First-principles data

## wurtzite lithium iodide, -0.75% biaxial strain in the (0001) plane
GGA-PBEsol results
harmonic mean of the directional hole effective masses: 0.884 mₑ
strain-induced change in total energy: 0.260 meV atom⁻¹
⟨σ∥⟩ (tension positive): -0.175 GPa

## WIrO6 (P4/mmm, tetragonal), -1% biaxial strain in the (100) plane
DFT-LDA results
electronic DOS in a window of about ±0.2 eV centered on the Fermi energy: 0.389 states/eV per atom

## Ni2OS (P3m1, trigonal)
MACE-MPA-0 (machine-learned potential) results
second-order elastic constant C44: 25.74 GPa
isotropic Poisson ratio (VRH): 0.277
longitudinal sound speed in the polycrystalline material: 4.866 km s⁻¹
shear sound speed (polycrystalline): 2.701 km s⁻¹
Debye temperature from elastic wave velocities: 358.6 K

## Au3Ag2In2Sn3 (Pm, monoclinic), at 6 GPa
r²SCAN results
d_max from Sn to its first coordination shell: 3.680 Å
relative volume change: -6.996 %

## TaNbC2 (P-3m1)
GGA-PBEsol results
electronic DOS in a window of about ±0.4 eV centered on the Fermi energy: 0.327 states/eV per atom
ΔE vs. P3m1 order: 1.740 meV atom⁻¹

## NaAgCl2 (P4/mmm)
GGA-PBEsol results
second-order elastic constant C33: 72.19 GPa
second-order elastic constant C44: 9.66 GPa

## W3Ge2Si4 (Fmm2, orthorhombic), -0.8% biaxial strain in the (010) plane
PET-MAD-S 1.6 (machine-learned potential) results
V/N: 13.7 A^3/atom

## LiMoSO (R3m, rhombohedral)
GGA-PBEsol results
lattice constant a: 2.973 Å
c: 18.44 Å
crystal density: 5.327 g cm⁻³
average nearest-neighbor distance: 2.134 Å
shortest center-to-vertex distance in the O coordination polyhedron: 1.975 Å
d_max from O to its first coordination shell: 2.225 Å

## Ag (elemental silver) (R-3m, rhombohedral)
DFT-LDA results
remark: doubtful: it includes the strain energy of another functional's geometry
energy relative to the body-centred cubic (bcc) structure: -33.39 meV atom⁻¹

## wurtzite ZnSe (P63mc)
GGA-PBEsol results
remark: doubtful
static εr: 10.0
expt.: ZnSe (F-43m): static permittivity = 9.2 (300 K)

## BiSc3O6 (R3, rhombohedral)
SevenNet-0+D3(BJ) (machine-learned potential) results
second-order elastic constant C44: 61.75 GPa
isotropic Poisson ratio (VRH): 0.319
longitudinal sound speed in the polycrystalline material: 6.226 km s⁻¹
shear sound speed (polycrystalline): 3.213 km s⁻¹
Debye temperature from elastic wave velocities: 460.0 K

## Ga2AlN3 (Cc, monoclinic)
MS2 results
remark: doubtful: it includes the strain energy of another functional's geometry
ΔE vs. Imm2 order: -0.551 meV atom⁻¹

## InScMn2O6 (P-3m1, trigonal), spins ferromagnetic
GGA-PBEsol results
lattice constant a: 3.357 Å
c: 11.51 Å
crystal density: 5.405 g cm⁻³
average nearest-neighbor distance: 1.963 Å

## Ti3MoSi3Ge (Pm, monoclinic), -3% uniaxial strain along [100]
r²SCAN results
electronic DOS in a window of about ±0.2 eV centered on the Fermi energy: 0.525 states/eV per atom
strain-induced change in total energy: 6.383 meV atom⁻¹
longitudinal stress in uniaxial tension (+) or compression (−): -4.568 GPa

## matlockite-type BaFI (P4/nmm)
r²SCAN results
V/N: 29.2 A^3/atom
expt.: volume = 28.74 Å³/atom (diffraction)

## Ag2InSn (P3m1)
RPBE results
remark: doubtful: it includes the strain energy of another functional's geometry
formation energy per atom: 0.14 eV per atom